Within DFT-PBEsol, CrAsO4 in I41md (compare: structure) is found to have a volume V from the PBE functional revised for solids (PBEsol) of 9.56 Å³ per atom, a formation energy calculated with the PBEsol functional of -1.573 eV per atom and a maximum local magnetic moment (PBEsol) of 2.11 μ_B. Experiment gives CrAsO4 (phase not stated) a formation enthalpy of -1062.1 kJ/mol (298.15 K).
Ni3SiSe in P2_1/m, #11 (compare: mixture) was studied in DFT-PBEsol, where its volume V from the PBE functional revised for solids (PBEsol) equals 13.18 Å³ per atom, its formation energy calculated with the PBEsol functional equals -0.462 eV per atom and its maximum local magnetic moment (PBEsol) equals 0.00 μ_B.
Within DFT-PBEsol, ScRh3B in Pm-3m, #221 (compare: mixture) is found to have a volume V from the PBE functional revised for solids (PBEsol) of 13.49 Å³ per atom and a formation energy calculated with the PBEsol functional of -0.759 eV per atom. Measurements on it find a volume of 13.56 Å³/atom (diffraction).
Within DFT-PBEsol, LiOsWO6 in P321 (compare: mixture) is found to have a volume V from the PBE functional revised for solids (PBEsol) of 10.20 Å³ per atom, a formation energy calculated with the PBEsol functional of -1.745 eV per atom and a maximum local magnetic moment (PBEsol) of 0.53 μ_B.
Ni2Mo3O8 in P6_3mc, #186 (compare: mixture) was studied in DFT-PBEsol, where its volume V from the PBE functional revised for solids (PBEsol) equals 10.60 Å³ per atom, its formation energy calculated with the PBEsol functional equals -1.586 eV per atom and its maximum local magnetic moment (PBEsol) equals 1.41 μ_B.
Within DFT-PBEsol, half-Heusler YNiBi (compare: mixture) is found to have a volume V from the PBE functional revised for solids (PBEsol) of 21.75 Å³ per atom and a formation energy calculated with the PBEsol functional of -0.735 eV per atom.
Within DFT-PBEsol, Cs2RbCaF5 in Pmm2, #25 (compare: mixture) is found to have a volume V from the PBE functional revised for solids (PBEsol) of 21.91 Å³ per atom and a formation energy calculated with the PBEsol functional of -3.101 eV per atom.
Within DFT-PBEsol, rocksalt LaS in Fm-3m, #225 (compare: elements) is found to have a volume V from the PBE functional revised for solids (PBEsol) of 24.45 Å³ per atom and a formation energy calculated with the PBEsol functional of -2.243 eV per atom. In experiments on LaS (Fm-3m), the volume is 25.08 Å³/atom (diffraction) and the formation enthalpy is -464.42 kJ/mol (298 K).
Within DFT-PBEsol, TaC in P6_3/mmc, #194 (compare: structure) is found to have a volume V from the PBE functional revised for solids (PBEsol) of 11.11 Å³ per atom and a formation energy calculated with the PBEsol functional of -0.619 eV per atom. As measured, TaC (Fm-3m) has a volume of 11.04 Å³/atom (diffraction) and a formation enthalpy of -144.1 kJ/mol (298 K).
MgTa2O6 in P4_2/mnm, #136 (compare: structure) was studied in DFT-PBEsol, where its volume V from the PBE functional revised for solids (PBEsol) equals 11.39 Å³ per atom and its formation energy calculated with the PBEsol functional equals -2.924 eV per atom. Experiment gives it a volume of 11.38 Å³/atom (diffraction).
Within DFT-PBEsol, Hf5Si3 in P6_3/mcm, #193 (compare: mixture) is found to have a volume V from the PBE functional revised for solids (PBEsol) of 18.00 Å³ per atom and a formation energy calculated with the PBEsol functional of -0.806 eV per atom. In experiments on it, the formation enthalpy is -133.5 kcal/mol (298 K).
CuNbO3 in C2/m (compare: unasked) was studied in DFT-PBEsol, where its volume V from the PBE functional revised for solids (PBEsol) equals 13.82 Å³ per atom and its formation energy calculated with the PBEsol functional equals -1.981 eV per atom. Measurements on it find a volume of 13.54 Å³/atom (diffraction).
Within DFT-PBEsol, PdAl in P2_13, #198 (compare: mixture) is found to have a volume V from the PBE functional revised for solids (PBEsol) of 14.27 Å³ per atom and a formation energy calculated with the PBEsol functional of -0.936 eV per atom. As measured, PdAl (phase not stated) has a formation enthalpy of -0.846 eV/atom (298 K).
Within DFT-PBEsol, CsNi3Sn5 in P6/mmm, #191 (compare: unasked) is found to have a volume V from the PBE functional revised for solids (PBEsol) of 25.29 Å³ per atom and a formation energy calculated with the PBEsol functional of -0.251 eV per atom.
Cu3MoO6 in P1 (compare: mixture) was studied in DFT-PBEsol, where its volume V from the PBE functional revised for solids (PBEsol) equals 10.86 Å³ per atom, its formation energy calculated with the PBEsol functional equals -1.050 eV per atom and its maximum local magnetic moment (PBEsol) equals 0.35 μ_B.
U2ONS2 in P-4m2, #115 (compare: mixture) was studied in DFT-PBEsol, where its volume V from the PBE functional revised for solids (PBEsol) equals 15.24 Å³ per atom, its formation energy calculated with the PBEsol functional equals -1.952 eV per atom and its maximum local magnetic moment (PBEsol) equals 1.20 μ_B.
Within DFT-PBEsol, CaSi(OH)6 in R3, #146 (compare: mixture) is found to have a volume V from the PBE functional revised for solids (PBEsol) of 8.11 Å³ per atom and a formation energy calculated with the PBEsol functional of -1.753 eV per atom.
CuMnF4 in I4/mcm (compare: mixture) was studied in DFT-PBEsol, where its volume V from the PBE functional revised for solids (PBEsol) equals 11.03 Å³ per atom, its formation energy calculated with the PBEsol functional equals -1.851 eV per atom and its maximum local magnetic moment (PBEsol) equals 4.17 μ_B.
Within DFT-PBEsol, ThRu3Si2 in P6/mmm (compare: mixture) is found to have a volume V from the PBE functional revised for solids (PBEsol) of 16.08 Å³ per atom and a formation energy calculated with the PBEsol functional of -0.750 eV per atom.
CaNb2N2 in R-3m, #166 (compare: mixture) was studied in DFT-PBEsol, where its volume V from the PBE functional revised for solids (PBEsol) equals 13.35 Å³ per atom and its formation energy calculated with the PBEsol functional equals -1.079 eV per atom.
Within DFT-PBEsol, NaW2O6 in P4/mmm (compare: elements) is found to have a volume V from the PBE functional revised for solids (PBEsol) of 12.52 Å³ per atom and a formation energy calculated with the PBEsol functional of -2.234 eV per atom.
BaAuO2Br in Ama2, #40 (compare: mixture) was studied in DFT-PBEsol, where its volume V from the PBE functional revised for solids (PBEsol) equals 21.55 Å³ per atom and its formation energy calculated with the PBEsol functional equals -1.248 eV per atom.
hexagonal GeO2 (compare: structure) was studied in DFT-PBEsol, where its volume V from the PBE functional revised for solids (PBEsol) equals 13.64 Å³ per atom and its formation energy calculated with the PBEsol functional equals -1.659 eV per atom. When it is measured, the volume is 13.54 Å³/atom (298 K, diffraction) and the formation enthalpy is -537.6 kJ/mol (hexagonal).
Within DFT-PBEsol, Nb5Al3B in P6_3/mcm, #193 (compare: mixture) is found to have a volume V from the PBE functional revised for solids (PBEsol) of 15.58 Å³ per atom and a formation energy calculated with the PBEsol functional of -0.408 eV per atom.